Crystal; Space group; System; Functional; Remark; Magnetic moment [Bohr magnetons per atom]; experimental value
W₃ReS₈; P6̄m2; under 0.5 GPa pressure; PBE+D3(BJ); -; 0.0; -
NiFe; Fmmm; +2% strain along the [100] axis, no transverse cell relaxation; DFT-PBEsol; -; 1.6; unstrained Fe0.5Ni0.5 (alloy, Fm-3m): saturation moment per atom = 1.65 μB (magnetisation)
CoSi; Pnma; -; RPBE; -; 0.1; -
monoclinic Cr₃Te₄; -; alternating spin-up and spin-down (010) planes; optB88-vdW; -; 0.0; Cr3Te4 (monoclinic, C2/m): saturation moment per atom = 0.986 μB
Mn₃S₄; Fd3̄m; -; PW91; -; 0.4; -
CaZrV2O8; I-4m2; -; PBE+U; -; 0.0; -
CuMn₂SbSe₄; Cm; -; DFT (LDA); -; 0.0; -
WVO₄; Cmmm; alternating spin-up and spin-down (010) planes; DFT-PBE; -; 0.0; -
NiAg; R3̄m; -; rev-vdW-DF2; -; 0.1; -
Cu2SnGeO6; R3; on the lattice of Cd2SnGeO6; DFT-PBE; -; 0.2; -
PbVSe3; Pm-3m; -; LDA+U; "not the ground state; doubtful"; 0.4; -
MoCrSi₂; P2₁; (001) in-plane biaxial strain of -0.8%; DFT-r2SCAN; doubtful; 0.4; -